DFT results

- MgTe3Zn2 (Cm): hybrid DFT (HSE06) average volume per atom 30.5 A^3/atom
- Ga2MgSe3Te (P1), P1 chemical order, 42% hetero-pairs: hybrid DFT (HSE06) average volume per atom 27.4 A^3/atom
- Se12Ti3Zr (Cm): rev-vdW-DF2 average volume per atom 21.8 A^3/atom
- BaO6Rh2Sr (P3m1), +1.2% isotropic strain within the (0001) plane: r2SCAN-L average volume per atom 14.4 A^3/atom
- CaS2C2O6F6 (R-3), -2.4% biaxial strain in the (0001) plane: rev-vdW-DF2 (remark: doubtful: the pseudopotential, basis or grid may have caused an error) average volume per atom 14.2 A^3/atom
- Ge5Se8Sn3 (Cm): PET-MAD-S 1.6 (machine-learned potential) (remark: doubtful: it relaxed to a cell whose proportions differ from the given one's by over 8%) average volume per atom 25.4 A^3/atom
- Mn3Pt (P-4m2), +3% isotropic strain within the (100) plane: DFT-PBEsol average volume per atom 13.0 A^3/atom; vs observed: unstrained Mn3Pt (Pm-3m): volume 14.08 Å³/atom (diffraction)
- Ba3SrMg2Si4O14 (Cm), +1% uniaxial strain along [010]: PET-OMAD-S (machine-learned potential) average volume per atom 14.8 A^3/atom